Computed values

Task: estimate the GGA-PBE result for TaSi5C3Ge3 (P3m1).
Answer: computed electronic band gap 0.00 eV

Task: estimate the GW (G₀W₀@PBE) result for Ge2STe (Cm) (under biaxial strain of -1% in the (100) plane).
Answer: computed electronic band gap 0.55 eV

Q: What does GGA-PBE give for Zn2CdMg3O6 (P3m1) (under biaxial strain of -1% in the (0001) plane)?
A: The computed electronic band gap is 0.82 eV.

Q: What does DFT-LDA give for Cr2O3 (R-3c) (+2.4% shear strain between [11-20] and [1-100])?
A: The computed electronic band gap is 0.76 eV.
In experiments on unstrained Cr2O3 (eskolaite, R-3c), the band gap is 3.5 eV.

Task: estimate the HSE result for TaPb2BiO6 (Amm2).
Answer: computed electronic band gap 2.65 eV

Q: What does DFT-LDA give for magnesium molybdate (I4_1/amd) (with the lattice vectors of MgCrO4)?
A: The computed electronic band gap is 3.47 eV.
Experimentally, MgMoO4 (C2/m) has an optical gap of 4.97 eV (the energy at which the edge's Urbach tails converge, from 100 to 500 K, by optical absorption, on a single crystal).

Q: What does HSE give for PtZrGe (F-43m)?
A: The computed electronic band gap is 1.63 eV.

Task: estimate the revPBE+D3(BJ) result for Pb2NaRbBr6 (P4/mmm) (with the lattice vectors of RbNaPb2Cl6).
Answer: computed electronic band gap 0.63 eV

Q: What does HSE06@PBE give for Zn2Mg3S5 (Immm) (-1% uniaxial strain parallel to [010])?
A: The computed electronic band gap is 2.30 eV.

Task: estimate the B3LYP result for CuHFCl (R3m) (under biaxial strain of +2% in the (0001) plane).
Answer: computed electronic band gap 3.12 eV

Q: What does r²SCAN give for AlGaYN3 (Cm) (Cm-ordered, unlike-pair fraction 29%)?
A: The computed electronic band gap is 2.89 eV.

Q: What does PBE0@PBE give for GaInY2O6 (P-6m2) (under biaxial strain of +2% in the (0001) plane)?
A: The computed electronic band gap is 4.62 eV.

Task: estimate the GGA-PBE result for BC2As (Pmm2).
Answer: computed electronic band gap 0.00 eV

Task: estimate the mBJ result for TiPb2SiO6 (P4/mmm).
Answer: computed electronic band gap 1.88 eV

Task: estimate the HSEsol result for Cs4TiSnCl12 (P4/mmm) (at 1 GPa).
Answer: computed electronic band gap 3.64 eV

Task: estimate the optB88-vdW result for FeI3O9 (P6_3) (+2.4% uniaxial strain parallel to [0001]) (remark: not the ground state; doubtful).
Answer: computed electronic band gap 0.81 eV
Experimentally, unstrained FeI3O9 (P63) has an optical gap of 2.1 eV (taken as an indirect gap, at an unstated temperature, by optical absorption).